DFT results

Formula, Symmetry, System, Theory, Result, measured
orthorhombic Cs₅Nb₂S₄Br₉, Immm, -, DFT-HSE06, high-frequency dielectric constant 3.38; refractive index n 1.84; double refraction 0.092; normal-incidence reflectivity from ε_∞ 0.087; clamped-ion polarisability 71.1 Å³ per formula unit, -
cubic AgSc₅S₈, F4̄3m, evaluated at temperature T = 300 K, DFT-r2SCAN, force from third-order IFCs as % of that from second-order IFCs at classical thermal displacements 20; percent 4-phonon contribution to τ⁻¹ of heat-carrying phonons 9; coherences' conductivity κ_C as a percentage of total lattice thermal conductivity 7, -
orthorhombic AgCuS, Cmcm, -, DFT-r2SCAN, calculated direct gap E_g^dir 0.42 eV, "AgCuS (room-temperature orthorhombic (beta), Cmc21): band gap = 1.25 eV (powder, 300 K, diffuse reflectance)"
orthorhombic PbTi₂O₅, Pmmn, -, DFT-r2SCAN, % change in a per 1% change in cell volume -0.14; percent change in lattice parameter b per 1% change in volume 0.07; percent c-axis strain at 1% volumetric strain 1.06, -